DFT results

| Formula | Space group | System | Functional | Remark | Result | observed |
|---|---|---|---|---|---|---|
| TlGaPAs | P3m1 | +2% uniaxial strain along [0001] | r²SCAN | doubtful | density of states within about 0.2 eV of the Fermi level 0.020 states/eV per atom | - |
| CaZrCo4Si4 | C2/m | -1.5% uniaxial strain along [010] | PBEsol | doubtful: the average over energy may be far from the value at the Fermi level itself, and can even change the other way | density of states within about 0.2 eV of the Fermi level 0.544 states/eV per atom | - |
| fcc Au | - | - | PBE+D3(BJ) | - | density of states within about 0.2 eV of the Fermi level 0.285 states/eV per atom; mean Fermi velocity 13.44 10⁵ m/s | - |
| Pt3Ni3GeSi2 | I-4m2 | -0.75% biaxial strain in the (001) plane | PBE | - | density of states within about 0.2 eV of the Fermi level 0.310 states/eV per atom; energy relative to the unstrained cell 1.393 meV/atom; mean in-plane stress, positive in tension -1.914 GPa | - |
| Ni | I4/mmm | - | WC | - | largest spin moment on one atom 0.000 μB | Ni (Fm-3m): ordered moment 0.62 μB (for Ni, neutron scattering) |
| BiSbTe3 | - | sheet | PBEsol | - | electron affinity 4.4 eV | - |
| TiPt4Al | F-43m | - | MACE-MPA-0 (machine-learned potential) | - | lowest optical phonon at the zone centre (negative if imaginary) -84.87 cm⁻¹ | - |
| In3Ga4As7 | R3m | - | SCAN | doubtful: it includes the strain energy of another functional's geometry | formation energy -0.3 eV/atom | - |
| Y2AuO4 | I4/mmm | - | r²SCAN | doubtful: it includes the strain energy of another functional's geometry | formation energy -2.6 eV/atom | - |
| Ag2TaNbO6 | R-3 | - | PW91 | doubtful: it includes the strain energy of another functional's geometry | formation energy -1.9 eV/atom | - |
| Pb2SnTiO6 | Pmm2 | +1.6% biaxial strain in the (001) plane | PBE | doubtful | hole mass (harmonic mean over directions) 0.676 m_e | - |
| NiAuIn | P3m1 | - | LAK | doubtful: it includes the strain energy of another functional's geometry | formation energy 0.1 eV/atom | - |
| In2GaAlAs4 | Pm | -1.5% biaxial strain in the (100) plane | HSE06 | - | calculated band gap 0.7 eV | - |
| rutile (TiO2) | - | -1% biaxial strain in the (001) plane | GW (G0W0@PBE) | - | calculated smallest direct gap 3.203 eV | unstrained TiO2 (rutile, P42/mnm): smallest direct gap 3.2 eV |
| MgSn3O4 | P4mm | - | LDA | - | electron effective mass 0.44 m_e | - |
| Ba2YTaO6 | Fm-3m | - | HSE06@PBE | - | calculated band gap 5.2 eV | band gap 4.6 eV (powder, diffuse reflectance) |
| CaLa2S4 | I-42d | - | r²SCAN | - | volume 24 Å³/atom | - |
| WMoAgAl5 | P4/mmm | +1.2% biaxial strain in the (100) plane | LDA | - | calculated band gap 0.0 eV | - |
| β-NaHSO4 | - | +3.6% shear strain between [100] and [010] | PBE | - | electron effective mass 0.56 m_e | - |
| WC-type MoN | P-6m2 | - | PBEsol | - | volume 10 Å³/atom | MoN (P63mc): volume 10.01 Å³/atom (diffraction) |
| δ-WN | P-6m2 | - | PBEsol | without LO-TO splitting | highest zone-center phonon 483 cm-1 | - |
| VTe2 | - | sheet | vdW-DF | - | work function 5.0 eV | - |
| SrLaCuO4 | Cmmm | -1.6% biaxial strain in the (001) plane | r²SCAN | - | volume 13 Å³/atom | - |
| SiTi | Fm-3m | -1.5% biaxial strain in the (001) plane, other dimensions held | PBE | doubtful | energy relative to the unstrained cell 8.575 meV/atom | - |